{"formula": "PtS", "sg": "Fm-3m", "xc": "GFN1-xTB (tight binding)", "N(E) within ~0.2 eV of E_F [states/eV per atom]": 0.637, "Fermi-surface average of v_F [10⁵ m/s]": 8.194, "structural energy difference relative to the P42/mmc form [meV per atom]": 294.2}
{"formula": "Ag2Cu2InSc2Sn", "sg": "P-4m2", "xc": "PET-MAD-S 1.6 (machine-learned potential)", "cell volume per atom [Å^3/atom]": 17.7}
{"formula": "PRuTa", "sg": "Pnma", "xc": "BEEF-vdW", "calculated electronic band gap [eV]": 0.00}
{"formula": "CdPb4S5", "sg": "I4/mmm", "xc": "PBEsol", "electron effective mass m* [m_e]": 0.24}
{"formula": "Be2S5Zn3", "sg": "R3m", "case": "-1.2% uniaxial strain along [0001]", "xc": "HSE06", "calculated E_g (direct) [eV]": 4.072}
{"formula": "NbO6TaV", "sg": "P42nm", "case": "no spin", "xc": "r2SCAN", "cell volume per atom [Å^3/atom]": 11.2}
{"formula": "Ge3SeTe2", "sg": "Immm", "xc": "evGW@r²SCAN", "remark": "doubtful: the gap is so narrow that the bands may be crossed or inverted", "calculated E_g (direct) [eV]": 0.106}
{"formula": "BI3", "sg": "P63/m", "case": "at 4 GPa", "xc": "HSE06+BSE", "binding energy of the lowest zero-momentum exciton [eV]": 0.660}
{"formula": "Hf2S4Se6Sn3", "sg": "P3m1", "case": "-0.75% biaxial strain in the (0001) plane", "xc": "HSE06+D3(BJ)", "calculated E_g (direct) [eV]": 1.723}
{"formula": "MgS6SeZn6", "sg": "R3m", "case": "at 0.5 GPa", "xc": "PBEsol", "electron effective mass m* [m_e]": 0.17}
{"formula": "Ge4MnS5", "sg": "I4", "case": "on the lattice of MnGe4Se5", "xc": "HISS", "largest on-site spin moment [Bohr magnetons]": 4.624}
{"formula": "Ba3CdO4", "sg": "Amm2", "xc": "WC", "remark": "doubtful: the gap is so narrow that the bands may be inverted", "electron effective mass m* [m_e]": 0.24}
{"formula": "HfZrCo2B6", "sg": "C2/m", "xc": "HSE06", "N(E) within ~0.4 eV of E_F [states/eV per atom]": 0.130}
{"formula": "Ba2H3In3Si3Sr", "sg": "R3", "xc": "MS1", "formation energy per atom [eV per atom]": -0.35}
{"formula": "MoNbW5", "sg": "Fmm2", "case": "+0.75% biaxial strain in the (001) plane", "xc": "HSE06", "calculated electronic band gap [eV]": 0.00}
{"formula": "BrCs2I5K4", "sg": "Amm2", "case": "+1.8% shear strain between [001] and [010]", "xc": "PBEsol", "electron effective mass m* [m_e]": 0.35}
{"formula": "AlBa2OSr", "sg": "P4/mmm", "case": "on the lattice of Ba2SrInO", "xc": "r2SCAN", "B_0 [GPa]": 34}
{"formula": "CrMnV4", "sg": "P4/mmm", "case": "+1.2% biaxial strain in the (100) plane", "xc": "LDA", "cell volume per atom [Å^3/atom]": 12.0}
{"formula": "Hf4NbS8Te2", "sg": "P3m1", "case": "+1% uniaxial strain along [11-20]", "xc": "rVV10", "cell volume per atom [Å^3/atom]": 23.9}
{"formula": "C7Ge8Si", "sg": "P3m1", "case": "+0.8% biaxial strain in the (0001) plane", "xc": "LDA", "N(E) within ~0.4 eV of E_F [states/eV per atom]": 0.243}
{"formula": "NaSbSe2", "sg": "R-3m", "xc": "HSEsol", "cell volume per atom [Å^3/atom]": 25.1}
{"formula": "O2Ru", "sg": "C2/m", "xc": "PBEsol", "B_0 [GPa]": 188, "experiment": "O2Ru (P42/mnm): bulk modulus = 270 GPa"}
{"formula": "C15b LuMgNi4", "xc": "PBEsol+DMFT", "maximum dynamically screened moment of a d shell in the paramagnetic state [Bohr magnetons]": 0.104, "max. d-shell μ_inst [Bohr magnetons]": 0.995, "QP mass enhancement": 1.510}
{"formula": "C17H22O5S", "sg": "P1", "case": "at 1.5 GPa", "xc": "rVV10", "cell volume per atom [Å^3/atom]": 8.2, "experiment": "C17H22O5S (P1) at ambient pressure: volume = 9.11 Å³/atom (100 K, diffraction)"}